DFT results

When monoclinic Cl<sub>8</sub>Ge<sub>3</sub> (P2<sub>1</sub>/c, no. 14) (uniaxial [010] strain of +1.6%) is calculated with rev-vdW-DF2, the calculated lowest direct bandgap is 1.522 eV. We ran PBE on orthorhombic Al<sub>10</sub>Fe<sub>2</sub>Nd (Cmcm, no. 63) and found that its a-axis length is 8.979 Å, its b-axis lattice constant is 10.18 Å and its length of lattice vector c is 9.043 Å. Experiment gives it a = 9.015 Å (orthorhombic YbFe2Al10 type, 300 K, neutron powder diffraction, on the paper's own axes). We ran r2SCAN on cubic Cs<sub>2</sub>F<sub>6</sub>FeRb (Fm-3m, no. 225) and found that its maximum spin magnetic moment on a single atom is 4.290 μB. We ran PBEsol on rhombohedral C<sub>3</sub>Ge<sub>2</sub>Si<sub>5</sub> (R3m, no. 160) (biaxial ε<sub>∥</sub> = +0.5%, (0001) plane) and found that its atomic volume is 14 Å^3/atom. When tetragonal PbSi (I-4m2, no. 119) is calculated with PBEsol, the a-axis length is 5.503 Å, the length of lattice vector c is 3.095 Å, the ρ is 8.338 g cm⁻³, the average distance from each atom to its closest neighbor is 2.858 Å and the minimum Pb–neighbor distance d<sub>min</sub> is 2.858 Å. We ran PET-MAD-S 1.6 (machine-learned potential) on rhombohedral AlGa<sub>6</sub>P<sub>7</sub> (R3m, no. 160) and found that its atomic volume is 20 Å^3/atom. When CuAu-I Ga<sub>0.5</sub>Al<sub>0.5</sub>As is calculated with GFN1-xTB (tight binding) (remark: without LO-TO splitting), the ω<sub>max</sub>(Γ) is 328 1/cm. We ran PBEsol on HfMoN2 (P-6m2) (-0.8% biaxial strain in the (10-10) plane) and found that its electronic density of states near the Fermi level (within about 0.2 eV) is 0.289 states/eV per atom, its mean Fermi speed is 2.389 10⁵ m/s, its total energy per atom referenced to zero strain is 2.954 meV atom⁻¹ and its direction-averaged in-plane stress σ<sub>ip</sub> (positive for tension) is -5.489 GPa. When hexagonal MoReS<sub>2</sub>Se<sub>2</sub> (P-6m2, no. 187) is calculated with r2SCAN+D3(BJ), the electronic density of states near the Fermi level (within about 0.2 eV) is 0.381 states/eV per atom. We ran PBE on trigonal CdMgSe<sub>3</sub>Zn (P3m1, no. 156) (remark: doubtful) and found that its static dielectric constant ε<sub>0</sub> is 10. We ran PBE+D3(BJ) on hexagonal AsIW (P-6m2, no. 187) (at p = 2 GPa) and found that its ΔV/V<sub>0</sub> is -2.320 %. When BeFeNi2 (P4/mmm) (+0.75% biaxial strain in the (001) plane) is calculated with PBEsol, the calculated band gap E<sub>g</sub> is 0.0 eV.